Simulation summary

According to r2SCAN+U, K2CrH2F8 in No. 14 has a volume of 13.6 Å³ per atom. According to r2SCAN+U, TlFe3F9 in No. 38 has a volume of 14.9 Å³ per atom. According to r2SCAN, Cu6OF11 in No. 1 has a volume of 11.2 Å³ per atom. According to r2SCAN, Ag4SF3 in No. 13 has a volume of 15.2 Å³ per atom. At the r2SCAN+U level, K4U3PuO12 in No. 229 shows a volume of 15.8 Å³ per atom. At the r2SCAN+U level, silver hollandite (AgMn4O8) shows a volume of 10.6 Å³ per atom. At the r2SCAN level, Zr4Zn3 in No. 191 shows a volume of 18.8 Å³ per atom. At the r2SCAN+U level, K2PuF6 in No. 71 shows a volume of 16.8 Å³ per atom. At the r2SCAN level, La2Pt4GeSb3 in No. 115 shows a volume of 22.1 Å³ per atom. According to r2SCAN, Cs3O(NO2) in I4cm has a volume of 26.2 Å³ per atom. According to r2SCAN, CaPd4Ag in No. 216 has a volume of 17.6 Å³ per atom. According to r2SCAN+rVV10, Cu2OsCl6 in R-3 has a volume of 20.7 Å³ per atom. At the r2SCAN level, B2 TiOs in No. 221 shows a volume of 14.6 Å³ per atom. Measurements on it find a volume of 14.47 Å³/atom (diffraction). According to r2SCAN, YAuIn in No. 189 has a volume of 22.8 Å³ per atom. As measured, it has a volume of 22.24 Å³/atom (diffraction). According to r2SCAN+U, Cs2RbUF8 in No. 119 has a volume of 21.2 Å³ per atom. According to r2SCAN, TaNb6Pt in No. 38 has a volume of 17.5 Å³ per atom. At the r2SCAN level, SrMg9Ga3 in C2/m shows a volume of 22.1 Å³ per atom. According to r2SCAN, FePt2Cu3 in Fddd has a volume of 13.0 Å³ per atom. According to r2SCAN+rVV10, KLiAgBr3 in No. 11 has a volume of 27.1 Å³ per atom. At the r2SCAN level, Y6Sc2Ag in No. 136 shows a volume of 29.6 Å³ per atom. According to r2SCAN+rVV10, Ca4PS2 in Cmcm has a volume of 25.0 Å³ per atom. According to r2SCAN, TaV2Ru in F-43m has a volume of 14.6 Å³ per atom. At the r2SCAN+rVV10 level, C8H8ClN3O5Ru in No. 2 shows a volume of 10.9 Å³ per atom. At the r2SCAN level, RbLi4Zn3F12 in No. 204 shows a volume of 10.7 Å³ per atom. According to r2SCAN, Zr6AlSn2 in No. 189 has a volume of 22.5 Å³ per atom. At the r2SCAN level, ScHfRh2 in No. 225 shows a volume of 16.9 Å³ per atom. According to r2SCAN+rVV10, As2O3 in No. 4 has a volume of 15.9 Å³ per atom. When As2O3 (P21/c) is measured, the volume is 15.30 Å³/atom (diffraction). According to r2SCAN, MgSn2 in No. 166 has a volume of 27.6 Å³ per atom. At the r2SCAN level, Ra2GdBiO6 in No. 148 shows a volume of 16.7 Å³ per atom. At the r2SCAN+rVV10 level, CuPd2F11 in Ibam shows a volume of 14.9 Å³ per atom. At the r2SCAN level, Zr4Rh5Ir in No. 12 shows a volume of 16.7 Å³ per atom. At the r2SCAN level, Y6BiS4 in No. 63 shows a volume of 23.7 Å³ per atom.